{"compound": "TiLa2CaO6", "space_group": "#148", "method": "PBEsol+U", "computed minimum vertical band gap [eV]": 3.676}
{"compound": "ZnBe2MgS4", "space_group": "#111", "system": "+2% biaxial strain in the (001) plane, other dimensions held", "method": "LDA", "computed minimum vertical band gap [eV]": 3.016}
{"compound": "Ba4N2HI", "space_group": "R-3m", "system": "+0.75% uniaxial strain along [0001]", "method": "HSE06", "computed minimum vertical band gap [eV]": 2.087}
{"compound": "Ag2SiSe3", "space_group": "C2/c", "system": "on the lattice of Ag2SiS3", "method": "r2SCAN", "remark": "doubtful: the gap is so narrow that the bands may be crossed or inverted", "computed minimum vertical band gap [eV]": 0.118}
{"compound": "NaBiSTe", "space_group": "R3m", "method": "DD-RSH-CAM", "computed minimum vertical band gap [eV]": 2.165}
{"compound": "Au2CdI4", "space_group": "I-42m", "system": "on the lattice of Ag2CdI4", "method": "HSE06", "computed minimum vertical band gap [eV]": 1.894}
{"compound": "AlN", "space_group": "R3m", "system": "+1.6% uniaxial strain along [0001], other dimensions held", "experiment": "AlN (F-43m): smallest direct gap 5.93 eV (film, spectroscopic ellipsometry)", "method": "DSH", "computed minimum vertical band gap [eV]": 6.394}
{"compound": "layered perovskite TiSr2O4", "system": "+0.75% shear strain between [001] and [110]", "method": "HSE06", "computed minimum vertical band gap [eV]": 3.676}
{"compound": "wurtzite BeO", "space_group": "#186", "experiment": "band gap 10.6 eV", "method": "evGW0@r²SCAN", "computed minimum vertical band gap [eV]": 11.21}
{"compound": "ordered ZnTe0.75Se0.25", "space_group": "#38", "method": "r2SCAN", "computed minimum vertical band gap [eV]": 1.396}
{"compound": "IrAgS2", "space_group": "#164", "system": "on the lattice of NaIrS2", "method": "r²SCAN+D3(BJ)-ATM", "computed minimum vertical band gap [eV]": 0.906}
{"compound": "Ca3LiTlO4", "space_group": "#8", "method": "HSE06", "computed minimum vertical band gap [eV]": 3.498}